When Zr2IBr3 (Pm) is calculated with r2SCAN+rVV10, the E_form is -1.37 eV per atom.

When ScNbO4 (Pnc2) (non-spin-polarized) is calculated with DFT (r2SCAN), the E_form is -3.35 eV per atom.

When BiTeI (R3m) is calculated with r2SCAN+rVV10, the E_form is -0.41 eV per atom. In the lab, BiTeI (P3m1) shows a formation enthalpy of -82.58 kJ/mol (298 K, EMF data of Aliev and Babanly 2008).

When ZrCo5 (P6/mmm) is calculated with DFT-PBE, the E_form is -0.13 eV per atom.

We ran DFT (r2SCAN) on Pr3ZnBi5 (P63/mcm) and found that its E_form is -0.64 eV per atom.

When U3Os3Sb4 (I-43d) (non-spin-polarized) is calculated with r2SCAN+rVV10, the E_form is -0.17 eV per atom.

We ran DFT (r2SCAN) on NaSr2Cd6 (I41/amd) and found that its E_form is -0.28 eV per atom.

We ran DFT (r2SCAN) on Cu5Fe3S6Cl2 (I-43m) and found that its E_form is -0.57 eV per atom.

When TlTaF6 (Fm-3m) is calculated with r2SCAN0, the E_form is -3.26 eV per atom.

We ran DFT-PBE on Ag2Te (R3) and found that its E_form is 0.06 eV per atom. Experiment gives Ag2Te (orthorhombic) a formation enthalpy of -36 kJ/mol (298 K).

We ran r2SCAN+rVV10 on Bi4Se3S3 (P21/m) and found that its E_form is -0.44 eV per atom.

We ran DFT (r2SCAN) on BaY2ZnO5 (Pnma) and found that its E_form is -3.16 eV per atom.

We ran hybrid DFT (HSE06) on Ca2Si5N8 (Cc) and found that its E_form is -1.29 eV per atom.

When WOsB4 (P-6m2) is calculated with DFT (r2SCAN), the E_form is -0.30 eV per atom.

We ran DFT (r2SCAN) on ScBeGa (P63/mmc) and found that its E_form is -0.48 eV per atom.

When CsMn4Cl9 (I41/a) is calculated with r2SCAN+U+rVV10, the E_form is -1.76 eV per atom.

When Co17VO24 (P-3m1) is calculated with r2SCAN+U, the E_form is -1.38 eV per atom.

When P3N3Br3F3 (Cmc21) is calculated with r2SCAN+D4, the E_form is -1.16 eV per atom.

We ran DFT (r2SCAN) on BaCaH2(NH2)2 (Pm) and found that its E_form is -0.60 eV per atom.

We ran r2SCAN+rVV10 on ZrCl2 (Pnma) and found that its E_form is -1.99 eV per atom. Measurements on ZrCl2 (phase not stated) find a formation enthalpy of -124 kcal/mol.

We ran DFT (r2SCAN) on Li2CrN2 (Ibam) and found that its E_form is -0.72 eV per atom.

We ran DFT (r2SCAN) on KBCl4 (I-42m) and found that its E_form is -1.54 eV per atom.

We ran r2SCAN+rVV10 on MgHfF6 (Fm-3m) and found that its E_form is -4.01 eV per atom.

When HBO2 (Cc) is calculated with DFT (r2SCAN), the E_form is -1.94 eV per atom. Experiment gives HBO2 (phase not stated) a formation enthalpy of -794.25 kJ/mol (298.15 K).

We ran r2SCAN+rVV10 on GdBrCl (P63mc) and found that its E_form is -2.19 eV per atom.

When CaMnO3 (Pnma) is calculated with DFT-PBE, the E_form is -2.29 eV per atom. Measurements on it find a formation enthalpy of -1238 kJ/mol (powder).

When NaLuHf2O6 (R3) is calculated with DFT (r2SCAN), the E_form is -3.51 eV per atom.

When CoMnO2 (Pmc21) is calculated with r2SCAN+U, the E_form is -1.59 eV per atom.

We ran DFT (r2SCAN) on TiAg (P4/mmm) and found that its E_form is -0.01 eV per atom. As measured, TiAg (P4/nmm) has a formation enthalpy of -3.199 kJ/mol (powder, direct synthesis calorimetry).

When SrSiF6 (Fm-3m) is calculated with PBE0, the E_form is -3.69 eV per atom.

We ran r2SCAN+U on Co2V2O7 (C2/c) and found that its E_form is -2.00 eV per atom.

We ran DFT (r2SCAN) on Co3V3O8 (Imm2) and found that its E_form is -1.99 eV per atom.